Task: estimate the DFT (r2SCAN) result for a substitutional carbon impurity at the phosphorus site in BP (R3m) (on 1 of 25 sublattice sites) (remark: doubtful).
Answer: net spin moment of the cell 0.486 μB and largest spin moment on one atom 0.018 μB

In the lab, bulk SnS (orthorhombic, Pnma) shows a band gap of 1.08 eV (single crystal, 300 K, indirect, optical absorption).
Q: What does HSEsol give for the (110) face of alpha-SnS (Pnma) (3.8 Å thick layer)?
A: The theoretical band gap is 1.55 eV.

Experiment gives PtIn2 (Fm-3m) a = 6.364 Å (diffraction).
Task: estimate the DFT (PBE) result for fluorite-type PtIn$_2$.
Answer: lattice constant a 6.466 Å

Task: estimate the DFT-LDA result for the (110) face of CsCl-type IrAl (6.3 Å thick layer) (remark: doubtful: it includes the strain energy of another functional's geometry).
Answer: surface energy 2.32 J/m2

Task: estimate the rVV10 result for WMo$_3$Te$_8$ (tungsten molybdenum telluride) (Imm2).
Answer: lattice constant a 3.599 Å, lattice constant b 28.45 Å and lattice constant c 6.233 Å

Task: estimate the DFT (r2SCAN) result for the (111) surface of TaRu3 (Pm-3m) (8.9 Å film).
Answer: surface energy 2.46 J/m2

Measurements on undoped BN (phase not stated) find a band gap of 6.4 eV (300 K, indirect).
Task: estimate the PBE0 result for a neutral boron vacancy defect in w-BN (48-site supercell).
Answer: theoretical widest gap near the Fermi level 4.535 eV, theoretical gap between filled and empty levels 2.788 eV, net spin moment of the cell 3 μB and largest spin moment on one atom 0.482 μB

Task: estimate the PBE+D3 result for BiSbSeTe2 (Pm).
Answer: theoretical band gap 0.15 eV

Task: estimate the DFT (PBEsol) result for the (001) face of alpha-WSi$_2$ (11.7 Å thick layer).
Answer: density of states within about 0.2 eV of the Fermi level 0.520 states/eV per atom

Q: What does DFT (r2SCAN) give for a neutral sodium vacancy defect in NaCdSb (sodium cadmium antimonide) (Pnma) (24 atoms per supercell, pure elements as reference)?
A: The formation energy is 1.57 eV.

Task: estimate the HSE06@PBE result for a 2D slab of 1T-HfS$_2$ (3-layer stack).
Answer: theoretical smallest direct gap 2.984 eV

Task: estimate the r²SCAN+SOC result for a substitutional lutetium impurity at the thorium site in ThBiSe (thorium bismuth selenide) (P4/nmm) (on 1 of 8 sublattice sites) (remark: doubtful: it includes the strain energy of another functional's geometry).
Answer: substitution energy 0.14 eV

Q: What does MACE-MPA-0 (machine-learned potential) give for CdZnO$_2$ (cadmium zinc oxide) (P3m1)?
A: The volume is 14.6 Å³/atom.

Task: estimate the DFT (PBEsol) result for Ti$_3$GeO$_8$ (P2).
Answer: static dielectric constant 47.8

Task: estimate the r²SCAN+D3(BJ) result for a substitutional antimony impurity at the sulfur site (site 1 of 2) in Pt$_3$S$_2$Se$_4$ (P3m1) (on 1 of 8 sublattice sites).
Answer: density of states within about 0.4 eV of the Fermi level 0.172 states/eV per atom

Task: estimate the DFT (PBEsol) result for AlGaO$_3$ (aluminum gallium oxide) (R$\bar{3}$).
Answer: volume 9.1 Å³/atom

Q: What does AM05 give for the Pt-Ni-Al compound PtNiAl$_2$ (I4/mmm)?
A: The density of states within about 0.4 eV of the Fermi level is 0.411 states/eV per atom.

Q: What does DFT (r2SCAN) give for a neutral selenium vacancy defect in CuZn$_2$InSe$_4$ (copper zinc indium selenide) (I$\bar{4}$2m) (32 atoms per supercell, pure elements as reference)?
A: The formation energy is 2.82 eV.

Q: What does DFT (PBE) give for the (11$\bar{2}$0) face of In$_2$PSb (P3m1) (8.9 Å thick layer)?
A: The mean distance to the nearest neighbour is 2.629 Å, the distance between the film's outermost nuclei is 7.732 Å and the shortest distance between two atoms is 2.531 Å.

Q: What does SevenNet-l3i5 (machine-learned potential) give for CaCdF$_4$ (calcium cadmium fluoride) (C2/m) (remark: without LO-TO splitting)?
A: The highest zone-center phonon is 357 cm-1.

Task: estimate the DFT-LDA result for a neutral Pb vacancy in PbGe7 (P3m1) (32-atom cell, Ge-rich) (remark: doubtful: it includes the strain energy of another functional's geometry).
Answer: formation energy 2.27 eV

Task: estimate the DFT (PBE) result for neutral carbon in an interstitial position in Cu3Au-type PtNi$_3$ (32-site supercell).
Answer: largest shift of a host atom 0.052 Å

Q: What does DFT (PBE) give for P substituting for Se in a sheet of Sb2SeTe2 (25% P)?
A: The height between the outermost atoms is 7.379 Å, the mean distance from the doped site to its 3 nearest neighbours is 2.663 Å and the change in area per atom is -2.160 %.

Q: What does HSEsol give for the (100) face of ZrGeO$_4$ (I$\bar{4}$m2) (5.8 Å thick layer)?
A: The electron affinity is 3.52 eV.